PET-OMAD-S (machine-learned potential) run on V2Ta3Nb2C7 (R3m, #160), +0.8% uniaxial strain along [0001] finished: average volume per atom = 10.4 Å³/atom
GGA-PBEsol run on Hg3GeS2Se2 (Cmmm) finished: E_form = -0.12 eV per atom
r2SCAN meta-GGA run on Mg4GaSn5 (P4/mmm, #123), +3% uniaxial strain along [110] finished: reflectance R at λ = 589 nm = 71.45 %, refractive index at 193 nm = 0.233, k (193 nm) = 2.038
HSE06 hybrid DFT run on Rb3K2CuAsP (R-3m, #166), R-3m order with 100% unlike pairs finished: relative energy E_rel (reference: R3m ordering) = 0.010 meV atom⁻¹
GGA-PBEsol run on Hf2TaNbCr8 (P-4m2, #115) finished: average DOS within approximately ±0.4 eV of the Fermi level = 0.755 states/eV per atom, arithmetic mean of the Voigt and Reuss shear moduli = 85.73 GPa, polycrystalline Young's modulus (Hill) = 228.8 GPa, C11 = 346.4 GPa, C12 = 165.0 GPa, C13 = 177.5 GPa
HSE06 hybrid DFT run on BaNiCu2 (R-3m, #166) finished: E_form = 0.03 eV per atom
GGA-PBEsol run on LaAg2GeSb (P4/nmm, #129) finished: average volume per atom = 22.4 Å³/atom
r2SCAN meta-GGA run on HfZrTiSiSe8 (I-4) finished: E_form = -0.99 eV per atom
DFT-LDA run on BaCaHg2As2 (P-3m1, #164) finished: average DOS within approximately ±0.2 eV of the Fermi level = 0.366 states/eV per atom
r2SCAN meta-GGA run on hexagonal tripotassium bismuthide (P6_3/mmc, #194), at 2 GPa (remark: without LO-TO splitting) finished: highest-frequency Γ mode without LO–TO splitting = 151 cm-1
WC run on MnAu2Ag6 (P-1, #2), -1% uniaxial strain along [100] finished: calculated E_gap = 0.00 eV
GW (G0W0@HSE06) run on Ag5Te2Cl (C2/m, #12) finished: calculated E_gap = 2.36 eV
TPSS run on Pb2MgSn2Se5 (R-3m), on the lattice of Pb2MgSn2S5 finished: calculated E_gap = 0.00 eV
r2SCAN meta-GGA run on KAgHgS2 (C2/m), -3% biaxial strain in the (010) plane finished: calculated E_gap = 0.63 eV
r2SCAN meta-GGA run on Mg2PbGeO4 (Cm) finished: electron effective mass = 1.12 mₑ
GGA-PBEsol run on α-caesium tetraiodocadmate (P2_1/m, #11) finished: average volume per atom = 47.5 Å³/atom; vs measured: volume = 48.51 Å³/atom (diffraction)